First-principles data

Formula  Space group  System  Theory  Remark  Result  observed
Mo7CrN8  Pmm2  +2.4% biaxial strain in the (001) plane  MACE-MPA-0 (machine-learned potential)  -  average volume per atom 10.0 Å^3/atom  -
ordered Ge0.25Si0.75O2  C2/m  -1.6% biaxial strain in the (001) plane  SevenNet-0 (machine-learned potential)  -  average volume per atom 8.3 Å^3/atom  -
Sr2ZrPbO6  I4/m  -  SevenNet-0 (machine-learned potential)  without LO-TO splitting  highest-frequency Γ mode without LO–TO splitting 706 cm-1  -
ordered ScGa0.5Al0.5  Cmmm  on the lattice of Ti2GaAl  DFT-LDA  -  DOS within ~0.2 eV of E_F 0.762 states/eV per atom; mean Fermi velocity ⟨v_F⟩ 3.282 10⁵ m/s  -
SnSi2Ge3  P3m1  +1% uniaxial strain along [0001], other dimensions held  GFN1-xTB (tight binding)  without LO-TO splitting  highest-frequency Γ mode without LO–TO splitting 338 cm-1  -
CsSrBr3  P1  at 2 GPa  GW (G₀W₀@PBE)  -  computed band gap 6.39 eV  -
ZrGeSi4N8  Pm  +3% uniaxial strain along [001], other dimensions held  DFT (PBE)  -  nearest-neighbor distance averaged over all atoms 1.790 angstrom; shortest Ge–neighbor distance in the first coordination shell 1.896 angstrom; d_max from Ge to its first coordination shell 1.937 angstrom  -
AgSbVO4  P4322  -  DFT (r2SCAN)  -  magnetic moment per atom 0.00 μB per atom  -
MnFeNi2  Pmmm  +3.38% shear strain between [001] and [010]  DFT (PBEsol)  -  DOS within ~0.4 eV of E_F 0.964 states/eV per atom; largest atomic spin magnetic moment 2.841 μB; strain energy per atom 6.054 meV/atom; shear stress τ 5.266 GPa  -
As2AlB3N6  P3m1  at 4 GPa  r²SCAN+D3(BJ)  -  DOS within ~0.4 eV of E_F 0.179 states/eV per atom  -
Pb2HfSnO6  P4mm  P4mm order with 33% unlike pairs  MACE-MPA-0 (machine-learned potential)  -  total energy with respect to the I4mm-ordered phase 3.912 meV/atom  -
ordered ScTa0.5Nb0.5O4  P2  +2.25% shear strain between [010] and [100]  hybrid DFT (HSE06)  -  computed band gap 5.25 eV  -
SnSSe  -  2D form, +3% biaxial strain in its plane  DFT (PBEsol)  doubtful  electron affinity χ 5.54 eV  -
CaHfNi4Si4  C2/m  +2% uniaxial strain along [100]  DFT (PBEsol)  -  cell parameter a 10.44 angstrom; lattice parameter b 3.802 angstrom; lattice parameter c 7.636 angstrom; density 6.689 g cm⁻³; nearest-neighbor distance averaged over all atoms 2.381 angstrom; shortest Ni–neighbor distance in the first coordination shell 2.228 angstrom  -
Cd6S3Se2Te  P4/mmm  at 4 GPa  DFT (PBE)  -  cell parameter a 3.960 angstrom; lattice parameter c 16.77 angstrom; density 6.666 g cm⁻³; nearest-neighbor distance averaged over all atoms 2.746 angstrom; shortest S–neighbor distance in the first coordination shell 2.752 angstrom; d_max from S to its first coordination shell 2.879 angstrom  -
Ti3Nb2N5  R-3m  -1.2% biaxial strain in the (10-10) plane  PW91  -  DOS within ~0.2 eV of E_F 0.398 states/eV per atom  -
4H diamond (carbon)  -  -  DFT (PBE)  -  density 3.510 g cm⁻³; nearest-neighbor distance averaged over all atoms 1.542 angstrom; cell parameter a 2.516 angstrom; lattice parameter c 8.296 angstrom; shortest C–X distance (X any atom) 1.542 angstrom  C (hexagonal diamond (lonsdaleite, 2H), P63/mmc): density 3.52 g/cm³ (theoretical density from lattice constants)
VNi3Si4  Pm  -  MACE-MPA-0 (machine-learned potential)  without LO-TO splitting  highest-frequency Γ mode without LO–TO splitting 335 cm-1  -
Mg3Hg3S5Se  P3m1  -  DFT (PBEsol)  -  ΔE_f -0.70 eV per atom  -
FeB-type TiSi  Pnma  -  DFT (PBE)  -  DOS within ~0.2 eV of E_F 0.311 states/eV per atom  -
Sc3InGa2N6  C2  -  DFT (r2SCAN)  -  ΔE_f -1.10 eV per atom  -
ZrPtS4  -  2D form, +2% uniaxial strain in its plane, at right angles to a shortest lattice vector, other dimensions held  GLLB-SC  -  computed band gap 1.51 eV  -
ordered Mg0.5Zn0.5O  Cmmm  +1.6% biaxial strain in the (001) plane  vdW-DF-cx+U  -  computed minimum direct energy gap 2.444 eV  Mg0.5Zn0.5O (alloy, P63mc): band gap 4.5 eV (film)
MnGeCl6  R3  -  MACE-MPA-0 (machine-learned potential)  doubtful: it includes the strain energy of another functional's geometry  ΔE_f -1.00 eV per atom  -
Sr2ZrSnO6  I4/m  -  DFT (r2SCAN)  -  CBM effective mass 0.53 m_e  -
ZrSiS (zirconium silicon sulfide)  P4/nmm  +2.4% biaxial strain in the (001) plane  DFT (PBE)  -  average volume per atom 17.7 Å^3/atom  unstrained ZrSiS (P4/nmm): volume 16.95 Å³/atom (diffraction)
LuAlO3 (LuAP)  C2/m  -  DFT (PBE)  -  shortest O–neighbor distance in the first coordination shell 1.787 angstrom; d_max from O to its first coordination shell 2.391 angstrom  -
NbTiSiGe  Pmmm  -  DFT (PBE)  -  cell parameter a 3.639 angstrom; lattice parameter b 3.801 angstrom; lattice parameter c 4.624 angstrom; density 6.268 g cm⁻³; nearest-neighbor distance averaged over all atoms 2.631 angstrom  -
chalcopyrite zinc germanium phosphide  I-42d  -  HSEsol  -  computed band gap 1.89 eV  band gap 2.2 eV (chalcopyrite, 0 K, direct)
VS2 (vanadium disulfide)  -  2D form  DFT (r2SCAN)  -  DOS within ~0.2 eV of E_F 0.740 states/eV per atom  -
YAl5N6  P-3m1  on the lattice of YGa5N6  DFT-LDA  -  CBM effective mass 0.57 m_e  -
Cs2CdS2O6  R-3m  -  DFT (PBEsol)  -  average volume per atom 17.4 Å^3/atom  -